DFT results

Within a learned potential, at 300 K with vibrations, on a structure that the potential relaxed and DFT didn't, Ba4BiAsO (I4mm) is found to have a MLIP atomic volume at 300 K with phonon contributions of 35.01 Å^3/atom. CaPbZr2O6 (Pmc21) was studied in r2SCANh, where its theoretical Eg equals 4.50 eV. CuSSb (Pnma) was studied in HSE06, where its theoretical direct band gap equals 0.65 eV. GeS5Sc5 (C2/m) was studied in r2SCAN, where its bulk modulus B equals 83 GPa. Y2PbTe (R-3m) was studied in r2SCAN+rVV10, where its theoretical Eg equals 0.00 eV. CrCsO7V2 (P2/c) was studied in r2SCAN+U, where its bipolar splitting energy equals 0.00 eV. Ba5Sb3H (I4/mcm) was studied in HSE06, where its theoretical direct band gap equals 1.51 eV. Al3MnNi4 (Im-3m) was studied in r2SCAN, where its max. atomic moment equals 3.63 μ_B, its volume magnetization μ0M equals 0.00 T, its absolute DOS spin polarization at EF equals 0.00 % and its energy change from FM to the most stable non-FM ordering equals -17 meV per magnetic atom. GeN3Sr3 (R-3) was studied in derived from AFQMC on cohesion (with the RPA's size correction), where its cohesive energy gain due to electron correlation equals 2.14 eV atom⁻¹. B2C6Ca (P6/mmm) was studied in HSE06, where its atomic volume equals 11.5 Å^3/atom. cubic perovskite CaNbO3 (Pm-3m) was studied in r2SCAN, where its bulk modulus B equals 194 GPa. Within evGW0, GaO3Sc (Pm-3m) is found to have a theoretical Eg of 3.40 eV. Within r2SCAN, KAg9Zn2 (I41/amd) is found to have a magnetization M of 0.00 μ_B/atom. Within r2SCAN, Sm2Os2Al (Immm) is found to have a crystal density of 11.01 g/cm3, a decomposition energy (negative if stable) of 14 meV atom⁻¹ and a DOS(EF) of 0.80 per eV per atom. cubic aluminum fluoride was studied in diffusion Monte Carlo on cohesion (with LDA's fixed nodes), where its cohesive energy E_coh from diffusion quantum Monte Carlo equals 5.47 eV atom⁻¹. In the lab, AlF3 (R-3c) shows a cohesive energy of 2067.5 kJ/mol (298 K, enthalpy of atomisation at 298.15 K). huntite-type neodymium gallium borate was studied in HSE06 (remark: 4f levels left out), where its theoretical direct band gap equals 6.92 eV. AlAsO4 (I-4) was studied in diffusion Monte Carlo on cohesion (with LDA's fixed nodes, against r2SCAN), where its DMC correction to the cohesive energy equals 0.05 eV atom⁻¹. La2Ni (C2/m) was studied in r2SCAN, where its ΔHf equals -0.19 eV atom⁻¹. Within r2SCAN, O8Rb2Se2Sr (R-3m) is found to have a crystal density of 4.29 g/cm3, a decomposition energy (negative if stable) of -6 meV atom⁻¹ and a cohesive energy of 4.09 eV atom⁻¹. Within HSE06, double perovskite Ba2O6SbSc is found to have a theoretical direct band gap of 5.40 eV. Measurements on it find a band gap of 4.2 eV (powder, diffuse reflectance). Within vdW-DF3-opt2, SiAsS (P-1) is found to have a crystal density of 3.28 g/cm3 and a decomposition energy (negative if stable) of 57 meV atom⁻¹. YPO4·2H2O (C2/c) was studied in r2SCAN, where its high-frequency dielectric constant ε∞ (r2SCAN) equals 2.75. Within r2SCAN, CoCr3Mg2S8 (R-3m) is found to have a G of 37 GPa and an elastic modulus of 98 GPa. LaAsTe (Pnma) was studied in G₀W₀@HSE06 with spin-orbit coupling, where its E_inv (G0W0, negative for inverted bands) equals 0.62 eV and its class margin from G₀W₀ quasiparticle energies equals 0.62 eV.